Task: estimate the HSE result for Cd3BeTe4 (P-43m).
Answer: computed least direct gap 2.03 eV

Task: estimate the HSE result for Li$_{11}$Si$_6$As$_5$Te$_{22}$ (C2, monoclinic).
Answer: computed least direct gap 1.56 eV

Q: What does HSE give for K2BaBiH (P4/mmm)?
A: The computed least direct gap is 1.16 eV.

Task: estimate the HSE result for HBO2 (P212121).
Answer: computed least direct gap 8.96 eV

Task: estimate the HSE result for LiMnP (P4/nmm, tetragonal).
Answer: computed least direct gap 2.01 eV

Q: What does r²SCAN give for HgAl$_2$O$_4$ (Fd$\bar{3}$m, cubic)?
A: The computed least direct gap is 1.86 eV.

Task: estimate the HSE result for Y(NH2)3 (R3c).
Answer: computed least direct gap 4.03 eV

Task: estimate the r2SCAN+D4 result for cadmium dichloride (CdCl$_2$) (R$\bar{3}$m, rhombohedral).
Answer: computed least direct gap 4.37 eV
As measured, it has a band gap of 6.4 eV (single crystal, near-normal-incidence reflectance).

Q: What does HSE give for Sb2SeS2 (P3m1)?
A: The computed least direct gap is 0.87 eV.
As measured, Sb2SeS2 (alloy, Pnma) has a band gap of 1.42 eV (film, optical transmission).

Q: What does HSE give for lithium hydrogen fluoride (LiHF$_2$) (R$\bar{3}$m, rhombohedral)?
A: The computed least direct gap is 10.44 eV.

Task: estimate the HSE result for NaLi5As2 (R-3m).
Answer: computed least direct gap 2.48 eV

Task: estimate the HSE result for NaCuS (Cmcm).
Answer: computed least direct gap 2.14 eV